Simulation summary

Formula & Space group & Case & Method & Remark & Volume [Å³ per atom] & experimental value \\
\hline
Cd2Mn2N & Cmmm & - & DFT-PBE & - & 15.5 & - \\
NiCo2Fe3 & Cmmm & - & EAM (force field) & doubtful: it relaxed to a cell whose proportions differ from the given one's by over 8% & 11.4 & - \\
Cu2ZnGeTe4 & I-4 & -1.6% biaxial strain in the (001) plane & DFT-r2SCAN & - & 26.8 & - \\
Li8GeO6 & P63cm & - & rigid-ion Morse (force field) & - & 9.6 & volume 9.37 Å³/atom (diffraction) \\
Al7Cu & Cmmm & - & DFT-PBE & - & 15.8 & - \\
CoTiGe & P-62m & +1.5% biaxial strain in the (0001) plane & MACE-MPA-0 (machine-learned potential) & - & 13.9 & - \\
ordered Na0.75Li0.25NbO3 & C2 & +0.75% biaxial strain in the (001) plane & DFT-PBEsol & - & 13.6 & - \\
InYBa2Se5 & Cmc21 & - & DFT-PBEsol & - & 28.9 & volume 29.37 Å³/atom (153 K, diffraction) \\